We ran MACE-MPA-0 (machine-learned potential) on Mo2IrCu in Fmmm and found that its highest zone-centre vibration of the computed cell is 232.1 cm⁻¹. When RbKNaRhH6 in P3m1 is calculated with PBEsol+DMFT, the largest lasting moment of a d shell in the paramagnet is 0.000 μB and the largest instantaneous moment of a d shell is 1.047 μB. When Rh2AgIn3 in P4/mmm is calculated with MS2, the formation energy is -0.31 eV/atom. We ran EAM (force field) on AuNi7 in Fm-3m and found that its lowest optical phonon at the zone centre (negative if imaginary) is 92.69 cm⁻¹. When Rb3Ag2I5 in Immm is calculated with r²SCAN, the mean electron effective mass is 0.30 m_e. We ran r²SCAN on Sr2MgSe3 in Immm and found that its volume is 27.5 Å³/atom. We ran r²SCAN on CrCoPt2 in P4/mmm and found that its volume is 14.1 Å³/atom. Experimentally, it has a volume of 13.66 Å³/atom (diffraction). We ran LDA on AgRhGeS4 in Imma (fixed AgRhSnS4 cell) and found that its theoretical band gap is 0.48 eV. We ran vdW-DF3-opt1 on HfAu in Pmma (remark: doubtful: it includes the strain energy of another functional's geometry) and found that its formation energy is -0.47 eV/atom. We ran MVS on SnPtS2Te2 in P3m1 and found that its density of states within about 0.2 eV of the Fermi level is 0.212 states/eV per atom. When N2IBrCl2 in P-1 is calculated with r2SCAN+D4, the volume is 30.0 Å³/atom. When NiAuIn2 in R3m is calculated with PET-OMat-S (machine-learned potential), the volume is 20.1 Å³/atom. When ordered Sn0.25Si0.25Ge0.5 in P3m1 (ε = +4.5% along [1-100], all other strain components zero) is calculated with GFN1-xTB (tight binding), the energy relative to the unstrained cell is 14.87 meV/atom and the uniaxial stress, positive in tension is 3.931 GPa. We ran PBEsol on ordered GaSb0.625As0.375 in I-4m2 and found that its mean lattice thermal conductivity at 300 K is 17.37 W/(m K), its lattice thermal conductivity across the c axis at 300 K is 17.26 W/(m K), its lattice thermal conductivity along the c axis at 300 K is 17.58 W/(m K) and its mean lattice thermal conductivity at 300 K with a single isotope of each element is 17.61 W/(m K). We ran HSE06 on Na2LiRhH6 in P-3m1 (+0.8% (0001) biaxial strain) and found that its lattice constant a is 5.246 Å, its lattice constant c is 4.971 Å, its density is 2.268 g/cm³, its mean distance to the nearest neighbour is 1.837 Å, its shortest distance from Na to its first shell of neighbours is 2.381 Å and its longest distance from Na to its first shell of neighbours is 2.647 Å. We ran r²SCAN on BaWO4 in P21/m and found that its volume is 14.9 Å³/atom.